{"compound": "rhombohedral InSiP", "space_group": "R3m, #160", "method": "HSE06", "theoretical band gap [eV]": 1.5}
{"compound": "anti-CdCl2-type Cs2O", "space_group": "R-3m", "system": "+3% biaxial strain in the (0001) plane", "method": "PET-OMat-S (machine-learned potential)", "volume [Å³/atom]": 38, "measured": "unstrained Cs2O (R-3m): volume = 33.10 Å³/atom (diffraction)"}
{"compound": "monoclinic C24H14N2O2Te2", "space_group": "P2_1/c, #14", "method": "HSEsol", "theoretical smallest direct gap [eV]": 1.574}
{"compound": "trigonal Mg3Zn3S2Se4", "space_group": "P3m1, #156", "system": "at p = 2 GPa", "method": "HSE06", "change in volume [%]": -3.134}
{"compound": "CoPt12Li3", "space_group": "P4/mmm", "method": "r2SCAN", "magnetic moment [μB/atom]": 0.2}
{"compound": "tetragonal Ba2MgWO6", "space_group": "P4/mmm, #123", "system": "67% unlike-species pairs, P4/mmm ordering", "method": "PET-OMAD-S (machine-learned potential)", "energy relative to the Fm-3m order [meV/atom]": 98.80}
{"compound": "cubic Cu3ZnTe4", "space_group": "P-43m, #215", "method": "r2SCAN", "lattice constant a [Å]": 5.773, "density [g/cm³]": 6.616, "mean distance to the nearest neighbour [Å]": 2.589}
{"compound": "rhombohedral Hf2GaC", "space_group": "R3m, #160", "method": "PBEsol", "volume [Å³/atom]": 16}
{"compound": "CdO", "space_group": "Fm-3m", "system": "+0.8% biaxial strain in the (001) plane", "method": "r2SCAN", "density of states within about 0.2 eV of the Fermi level [states/eV per atom]": 0.051, "energy relative to the unstrained cell [meV/atom]": 1.029, "mean in-plane stress, positive in tension [GPa]": 1.695}
{"compound": "Mn2Se3", "space_group": "R-3", "method": "HSE06", "theoretical band gap [eV]": 0.0}
{"compound": "tetragonal HfPd2In", "space_group": "P4/mmm, #123", "system": "-1.5% uniaxial deformation along [100]", "method": "PET-OMat-S (machine-learned potential)", "lowest optical phonon at the zone centre (negative if imaginary) [cm⁻¹]": 78.78}
{"compound": "NaIrF6", "space_group": "R-3m", "method": "SevenNet-0 (machine-learned potential)", "volume [Å³/atom]": 14}
{"compound": "tetragonal ordered Sr0.5Ca0.5Te2", "space_group": "P4/nbm, #125", "method": "r2SCAN", "electron effective mass [m_e]": 0.41}
{"compound": "monoclinic CoNiAlSi2", "space_group": "Pm, #6", "method": "HSE12s", "density of states within about 0.4 eV of the Fermi level [states/eV per atom]": 0.166}
{"compound": "LuHI2", "space_group": "P63/mmc", "method": "rev-vdW-DF2", "electron effective mass [m_e]": 0.60}
{"compound": "tetragonal CrPt6Al", "space_group": "P4/mmm, #123", "method": "MACE-MPA-0 (machine-learned potential)", "elastic constant C44 [GPa]": 114.1, "Poisson's ratio (Hill average)": 0.328, "longitudinal speed of sound in a polycrystal [km/s]": 4.542, "transverse speed of sound in a polycrystal [km/s]": 2.299, "elastic Debye temperature [K]": 310.4}
{"compound": "orthorhombic Sc2Se2Te", "space_group": "Immm, #71", "system": "(001) biaxial strain, ε = +0.5%", "method": "SCAN+rVV10", "hole mass (harmonic mean over directions) [m_e]": 0.254, "energy relative to the unstrained cell [meV/atom]": 0.309, "mean in-plane stress, positive in tension [GPa]": 0.604}
{"compound": "MnPd11", "space_group": "Immm", "system": "spins alternating (001) planes", "method": "r2SCAN", "magnetic moment [μB/atom]": 0.0}
{"compound": "monoclinic ordered Hf0.8Zr0.2S2", "space_group": "C2/m, #12", "system": "shear strain of +4.5% between the [010] and [001] directions", "method": "B3PW91", "theoretical smallest direct gap [eV]": 2.167}
{"compound": "triclinic C22H12N2O2S", "space_group": "P-1, #2", "system": "at p = 3 GPa", "method": "HSE06+D3(BJ)", "remark": "doubtful: the cell isn't fully relaxed", "theoretical band gap [eV]": 1.3}
{"compound": "rhombohedral In3ScO6", "space_group": "R-3, #148", "system": "shear strain of +5.4% between the [11-20] and [0001] directions", "method": "TPSS", "electron effective mass [m_e]": 0.25}
{"compound": "tetragonal TiZnIn2", "space_group": "P4/mmm, #123", "method": "HSE03", "volume [Å³/atom]": 19}
{"compound": "tetragonal La5As4Bi", "space_group": "I4/mmm, #139", "system": "-2% uniaxial deformation along [110]", "method": "SevenNet-0 (machine-learned potential)", "energy relative to the unstrained cell [meV/atom]": 4.743, "uniaxial stress, positive in tension [GPa]": -2.525}
{"compound": "C6Br4S4", "space_group": "P21/c", "method": "HSE06+D3(BJ)", "formation energy [eV/atom]": 0.2}